DFT results

* Ta2Ge (I4/mmm, #139): r²SCAN shear modulus of elasticity 99 GPa, modulus of elasticity 254 GPa
* Pt2HfSi (Pnma, #62): r²SCAN shear modulus of elasticity 71 GPa, modulus of elasticity 192 GPa
* CsLaMgTe3 (Cmcm): r2SCAN+rVV10 shear modulus of elasticity 11 GPa, modulus of elasticity 28 GPa
* Nd5Sb4Te (I4/m, #87): r2SCAN+rVV10 shear modulus of elasticity 38 GPa, modulus of elasticity 95 GPa
* Cu2HfGa (Fm-3m): r2SCAN+rVV10 shear modulus of elasticity 47 GPa, modulus of elasticity 129 GPa
* KGeON (Pca21, #29): r²SCAN shear modulus of elasticity 38 GPa, modulus of elasticity 100 GPa
* cotunnite-type BaCl2: r²SCAN shear modulus of elasticity 13 GPa, modulus of elasticity 34 GPa
* MgTiNi2Sb2 (I-42d, #122): r2SCAN+rVV10 shear modulus of elasticity 74 GPa, modulus of elasticity 185 GPa
* TiTa5 (P21/m): r²SCAN shear modulus of elasticity 56 GPa, modulus of elasticity 153 GPa
* CsErCdTe3 (Cmcm, #63): r²SCAN shear modulus of elasticity 13 GPa, modulus of elasticity 32 GPa
* Sc5Co2 (C2/c): r²SCAN shear modulus of elasticity 23 GPa, modulus of elasticity 63 GPa
* C6H5N3 (P21/m, #11): r²SCAN shear modulus of elasticity 3 GPa, modulus of elasticity 7 GPa
* ScCu2Al (Fm-3m): r²SCAN shear modulus of elasticity 57 GPa, modulus of elasticity 147 GPa
* BaBrCl (P4/nmm, #129): r2SCAN+rVV10 shear modulus of elasticity 14 GPa, modulus of elasticity 38 GPa
* Nb2Mo (I4/mmm): r²SCAN shear modulus of elasticity 54 GPa, modulus of elasticity 148 GPa
* Ba4Dy2Cu6NiO15 (Cmmm, #65): r²SCAN shear modulus of elasticity 56 GPa, modulus of elasticity 146 GPa
* MgAg8Cd3In4 (Pm-3m, #221): r²SCAN shear modulus of elasticity 19 GPa, modulus of elasticity 52 GPa
* In2SeS2 (Cc, #9): r²SCAN shear modulus of elasticity 14 GPa, modulus of elasticity 35 GPa
* ZnP2 (P41212, #92): r²SCAN shear modulus of elasticity 48 GPa, modulus of elasticity 118 GPa; vs expt.: shear modulus = 39.3 GPa (by ultrasound, on a single crystal)
* Gd4Mg3Co2 (P2/m): r²SCAN shear modulus of elasticity 23 GPa, modulus of elasticity 58 GPa
* Cd3In2Te6 (C2, #5): r2SCAN+rVV10 shear modulus of elasticity 14 GPa, modulus of elasticity 36 GPa
* Pb4SnTe5 (I4/mmm, #139): r2SCAN+rVV10 shear modulus of elasticity 28 GPa, modulus of elasticity 70 GPa
* NaCaAlF6 (P321): r²SCAN shear modulus of elasticity 26 GPa, modulus of elasticity 69 GPa
* HfZnAl2 (P4/mmm, #123): r²SCAN shear modulus of elasticity 87 GPa, modulus of elasticity 208 GPa